ordered Sc0.4In0.4Al0.2N in R-3m | PET-OMat-S+D3(BJ) (machine-learned potential) (remark: without LO-TO splitting) | highest optical phonon frequency at Γ 655 1/cm
LiNaO4S in I-4 | DFT (PBEsol) (remark: without LO-TO splitting) | highest optical phonon frequency at Γ 1094 1/cm
B3P2Bi in P3m1 | DFT (PBEsol) (remark: without LO-TO splitting) | highest optical phonon frequency at Γ 788 1/cm
ordered Sn0.125Ge0.25Si0.625 in Pmm2, (100) biaxial strain, ε = -1.2% | DFT (r2SCAN) (remark: without LO-TO splitting) | highest optical phonon frequency at Γ 482 1/cm
Mn2Sb2Sr in P-3m1, +2% biaxial strain parallel to (0001), zero out-of-plane strain | SevenNet-l3i5 (machine-learned potential) (remark: not the ground state; without LO-TO splitting) | highest optical phonon frequency at Γ 121 1/cm
Cu3O in P-31m, at 12 GPa | hybrid DFT (HSE06) (remark: without LO-TO splitting) | highest optical phonon frequency at Γ 499 1/cm
Mo2Cu3Ag3 in Amm2 | DFT (PBEsol) (remark: without LO-TO splitting) | highest optical phonon frequency at Γ 234 1/cm
Na3WO3F3 in R3 | PET-OMat-S+D3(BJ) (machine-learned potential) (remark: without LO-TO splitting) | highest optical phonon frequency at Γ 877 1/cm
InBiCl6 in P312 | SevenNet-0+D3(BJ) (machine-learned potential) (remark: without LO-TO splitting) | highest optical phonon frequency at Γ 250 1/cm
CCr2LaSi2 in P4/mmm, uniaxial strain ε = -1% along [001] | DFT (r2SCAN) (remark: without LO-TO splitting) | highest optical phonon frequency at Γ 494 1/cm
ordered Mg0.2Hg0.8S0.2Se0.2Te0.6 in Cm | DFT (r2SCAN) (remark: without LO-TO splitting) | highest optical phonon frequency at Γ 302 1/cm
BiSeO in I4/mmm | SevenNet-0 (machine-learned potential) (remark: without LO-TO splitting) | highest optical phonon frequency at Γ 367 1/cm
ZrTiGe2O8 in Immm, at 2.5 GPa | hybrid DFT (HSE06) (remark: without LO-TO splitting) | highest optical phonon frequency at Γ 856 1/cm
Au2BaMgZn in I-4m2 | DFT (PBEsol) (remark: without LO-TO splitting) | highest optical phonon frequency at Γ 239 1/cm
AlCuPtRh in P42/mmc | DFT (PBEsol) (remark: without LO-TO splitting) | highest optical phonon frequency at Γ 375 1/cm
O4ScY in Cm | PET-OMAD-S (machine-learned potential) (remark: without LO-TO splitting) | highest optical phonon frequency at Γ 894 1/cm
WMnFeAl in F-43m, +2% biaxial strain in the (001) plane, other dimensions held | hybrid DFT (HSE06) (remark: without LO-TO splitting) | highest optical phonon frequency at Γ 353 1/cm
Cu3Sc3Se8Si in P-4, (001) biaxial strain, ε = -3.6% | PET-OMAD-S (machine-learned potential) (remark: without LO-TO splitting) | highest optical phonon frequency at Γ 399 1/cm
AlCaPt2Sr in Imm2 | DFT (PBEsol) (remark: without LO-TO splitting) | highest optical phonon frequency at Γ 334 1/cm
Al3Co2Pd in P4/mmm | DFT (PBEsol) (remark: without LO-TO splitting) | highest optical phonon frequency at Γ 387 1/cm
BiInNa2S4 in P2/m, at the lattice parameters of Na2BiInSe4 | SevenNet-0 (machine-learned potential) (remark: without LO-TO splitting) | highest optical phonon frequency at Γ 236 1/cm
Sc2Se3 in Immm, uniaxial strain ε = +0.5% along [010] | DFT (PBEsol) (remark: without LO-TO splitting) | highest optical phonon frequency at Γ 278 1/cm
BrCa2ClH2O2 in P3m1, at the lattice parameters of Pb2H2O2ClBr | DFT (PBEsol) (remark: without LO-TO splitting) | highest optical phonon frequency at Γ 3603 1/cm
CGaTa2 MAX phase | SevenNet-l3i5 (machine-learned potential) (remark: without LO-TO splitting) | highest optical phonon frequency at Γ 600 1/cm
Mg3RuTi2 in P4/mmm | PET-OMat-S (machine-learned potential) (remark: without LO-TO splitting) | highest optical phonon frequency at Γ 283 1/cm
zinc-blende BeTe, +3.38% shear, axes [110] and [001] | DFT (r2SCAN) (remark: without LO-TO splitting) | highest optical phonon frequency at Γ 468 1/cm; vs measured: BeTe (F-43m): highest zone-centre phonon 461 cm⁻¹ (film, Raman scattering)
FO2Pd in C2221 | DFT (r2SCAN) (remark: without LO-TO splitting) | highest optical phonon frequency at Γ 1074 1/cm
NaO4OsRb in I-4 | optPBE-vdW (remark: without LO-TO splitting) | highest optical phonon frequency at Γ 847 1/cm
GaNi8 in I4/mmm | SevenNet-l3i5 (machine-learned potential) (remark: without LO-TO splitting) | highest optical phonon frequency at Γ 250 1/cm
Sr2PtH4 in I4/mmm, +1% biaxial strain in the (001) plane | LDA+SOC (remark: without LO-TO splitting) | highest optical phonon frequency at Γ 2007 1/cm
AlGa2NP2 in P3m1, (0001) biaxial strain, ε = +3% | DFT (PBEsol) (remark: without LO-TO splitting) | highest optical phonon frequency at Γ 673 1/cm
CoPt8 in I4/mmm, at 10 GPa | DFT (r2SCAN) (remark: without LO-TO splitting) | highest optical phonon frequency at Γ 205 1/cm